EuGaGe (P63/mmc): theory against experiment

Lattice constant c. Calculations give 17.06 Å with GGA-PBEsol. Measurements give 18.041 Å (292 K, diffraction).

Volume. Calculations give 21.83 Å³/atom with GGA-PBEsol, 23.81 Å³/atom with SevenNet-0 (machine-learned potential) and 23.14 Å³/atom with r²SCAN. Measurements give 23.68 Å³/atom (292 K, diffraction).

Lattice constant a. Calculations give 4.211 Å with GGA-PBEsol. Measurements give 4.265 Å.